Calculated properties

We ran LDA on zinc blende HgSe and found that its V/N is 28.0 Å^3/atom. Experiment gives it a volume of 28.07 Å³/atom (diffraction).